keutschite (Cu2AgAsS4)
functional: r2SCAN
V_zz at the As nucleus: 0.28 ×10²¹ V/m²
quadrupole asymmetry parameter for arsenic: 0.00
magnitude of e²qQ/h at the As site: 2.13 MHz
highest pure quadrupole resonance frequency of arsenic: 1.06 MHz
V_zz at the S nucleus: 19.1 ×10²¹ V/m²
quadrupole asymmetry parameter for sulfur: 0.13

Ba3NiSb2O9 (P63/mmc)
functional: HSE06
calculated E_g^dir: 4.38 eV
calculated band-gap energy (incl. SOC): 4.38 eV

CuRbBr2F (P2_1/m, #11)
functional: r2SCAN+U+rVV10
magnitude of e²qQ/h at the Cu site: 67.4 MHz
highest pure quadrupole resonance frequency of copper: 35.1 MHz
V_zz at the F nucleus: 11.4 ×10²¹ V/m²
quadrupole asymmetry parameter for fluorine: 0.18

Ta3K2Cl9 (C2/m, #12)
functional: r2SCAN+rVV10
mean atomic volume: 24.7 A^3/atom
measured: volume = 25.31 Å³/atom (293 K, diffraction)